hybrid DFT (HSE06) predicts that ScHfZr3 in Cm (remark: without LO-TO splitting) has a highest phonon wavenumber at q = 0 (without LO–TO splitting) of 196 cm-1.

DFT (PBEsol) gives LaAuOS in Cmme, orthorhombic (remark: doubtful) a mean high-frequency relative permittivity of 9.358 and a long-wavelength index of refraction (isotropic average) of 3.059.

hybrid DFT (HSE06) gives sulvanite Cu3NbS4 in P-43m a computed E_gap of 2.65 eV.

rMS-RPBEl predicts that IrCu3 in Pmm2, orthorhombic (remark: doubtful) has an average Fermi velocity of 3.782 10⁵ m/s.

DFT (PBEsol) predicts that Zn2SeTe in P3m1, trigonal (remark: without LO-TO splitting) has a highest phonon wavenumber at q = 0 (without LO–TO splitting) of 230 cm-1.

DFT (PBEsol) gives In2PSb in C2/m, monoclinic an a of 6.814 Å, a b-axis length of 3.945 Å, a c of 7.438 Å, a mass per unit volume of 6.673 g cm⁻³, an average nearest-neighbor distance of 2.808 Å and an average distance d_avg from Sb to the 6 nearest atoms of 3.048 Å.

DFT (PBEsol) gives ScMo5 in C2/m (+1.5% biaxial strain in the (001) plane, other dimensions held) a density of electronic states g(E) within roughly 0.2 eV on either side of the Fermi level of 0.689 states/eV per atom, a strain energy per atom of 11.12 meV atom⁻¹ and a direction-averaged in-plane stress σip (positive for tension) of 7.193 GPa.

HSEsol gives Fe2RuZn3 in P4/mmm (remark: doubtful: the cell isn't fully relaxed) a magnetic moment per atom of 1.08 μ_B/atom.

LAK gives OsP4 in C2221, orthorhombic (fixed FeP4 cell) a computed minimum vertical band gap of 1.471 eV. Experimentally, unstrained OsP4 (h, triclinic, P-1) has a band gap of 0.6 eV (powder, 450 to 500 K, thermal gap, twice the resistivity activation energy, resistivity vs temperature).

DFT (r2SCAN) predicts that ZnHfN2 in P3m1 (at 20 GPa) has a ΔV/V0 of -7.872 %.

PET-OMat-S (machine-learned potential) gives W3Mo3Rh2 in P-4m2, tetragonal an enthalpy of formation of 0.10 eV/atom.

hybrid DFT (HSE06) predicts that In4Al3GaO12 in P-1, triclinic has a wavenumber of the lowest-lying optical phonon at the Brillouin zone centre (negative if imaginary) of 91.95 cm-1.

DFT (r2SCAN) predicts that BP in R-3m, rhombohedral has an E − EZB of 107.2 meV atom⁻¹.

DFT (r2SCAN) gives HfTi3Ge2C6 in P3m1 a direction-averaged hole mass mh (harmonic mean) of 1.517 m0.

HSEsol predicts that SnGe in C2/m, monoclinic has a density of electronic states g(E) within roughly 0.2 eV on either side of the Fermi level of 0.380 states/eV per atom and an average Fermi velocity of 10.41 10⁵ m/s.

DFT (r2SCAN) predicts that RbBrF6 in R-3m (-1.5% biaxial strain in the (10-10) plane) (remark: without LO-TO splitting) has a highest phonon wavenumber at q = 0 (without LO–TO splitting) of 565 cm-1. In the lab, unstrained RbBrF6 (R-3) shows a highest zone-centre phonon of 564 cm⁻¹ (powder, Raman spectroscopy at room temperature).

r²SCAN+D3(BJ)-ATM gives BaSrInAsO6 in F-43m, cubic (remark: doubtful) a direction-averaged hole mass mh (harmonic mean) of 1.131 m0.

DFT (r2SCAN) gives NiCo2Ga3 in P4/mmm, tetragonal a second-order elastic constant C33 of 209.3 GPa, a second-order elastic constant C44 of 113.7 GPa, a Voigt-Reuss-Hill Poisson ratio ν_VRH of 0.336, a longitudinal wave speed cL in a polycrystal of 5.594 km s⁻¹, a transverse elastic wave velocity in the polycrystal of 2.782 km s⁻¹ and a Debye temperature ΘD from the average sound velocity of 409.8 K.

DFT (PBEsol) predicts that MgTiAu2Si2 in P-6m2 has a volume per atom of 16.5 Å³ per atom.

WC gives CaAgSn3 in I4mm, tetragonal (fixed BaAgSn3 cell) a density of electronic states g(E) within roughly 0.2 eV on either side of the Fermi level of 0.365 states/eV per atom.

vdW-DF3-opt1 predicts that TaAu in P4/nmm, tetragonal has an enthalpy of formation of -0.11 eV/atom.

hybrid DFT (HSE06) predicts that LaTaO4 in C2/c, monoclinic has a volume per atom of 13.8 Å³ per atom. In the lab, LaTaO4 (Cmc21) shows a volume of 13.61 Å³/atom (diffraction).

vdW-DF2 predicts that Ti3C2Si in P63/mmc has an enthalpy of formation of -0.80 eV/atom.

DFT (r2SCAN) predicts that InGaAsSb in Pmm2 (-1.5% uniaxial strain along [100]) has a strain energy per atom of 1.631 meV atom⁻¹ and a uniaxial stress (tension positive) of -1.228 GPa.

PET-OMAD-S (machine-learned potential) predicts that coesite (SiO2) in C2/c, monoclinic (+1.2% (100) biaxial strain) has a volume per atom of 11.8 Å³ per atom. In the lab, unstrained SiO2 (C2/c) shows a volume of 11.45 Å³/atom (diffraction).

DFT (PBEsol) predicts that La2Rh3Ni in R-3m has a density of electronic states g(E) within roughly 0.2 eV on either side of the Fermi level of 0.564 states/eV per atom, a G_VRH of 45.46 GPa, an isotropic Young's modulus in the Voigt–Reuss–Hill (VRH) scheme of 123.5 GPa, a second-order elastic constant C11 of 220.7 GPa, a second-order elastic constant C12 of 109.4 GPa and a second-order elastic constant C13 of 105.5 GPa.

SevenNet-0 (machine-learned potential) predicts that MgHfO3 in R-3, rhombohedral has a G_VRH of 68.42 GPa, an isotropic Young's modulus in the Voigt–Reuss–Hill (VRH) scheme of 177.5 GPa, a second-order elastic constant C11 of 263.3 GPa, a second-order elastic constant C12 of 121.1 GPa, a second-order elastic constant C13 of 87.06 GPa and a second-order elastic constant C33 of 211.6 GPa.

DFT (PBEsol) gives Sr2Tl3GaP4 in Cm (remark: doubtful: it relaxed to a cell whose proportions differ from the given one's by over 8%) an enthalpy of formation of -0.44 eV/atom.

optB86b-vdW predicts that CdCN2 in I-42d, tetragonal has a volume per atom of 16.6 Å³ per atom. Measurements on CdCN2 (R-3m) find a volume of 13.10 Å³/atom (diffraction).

PET-OMat-S (machine-learned potential) gives VIr2Ga in Fm-3m, cubic a volume per atom of 14.3 Å³ per atom.

HSE12s+SOC gives Ta4Pt3 in P6/mmm, hexagonal a computed E_gap of 0.00 eV.

DFT (PBEsol) gives HfZrO4 in P21/m a volume per atom of 20.7 Å³ per atom.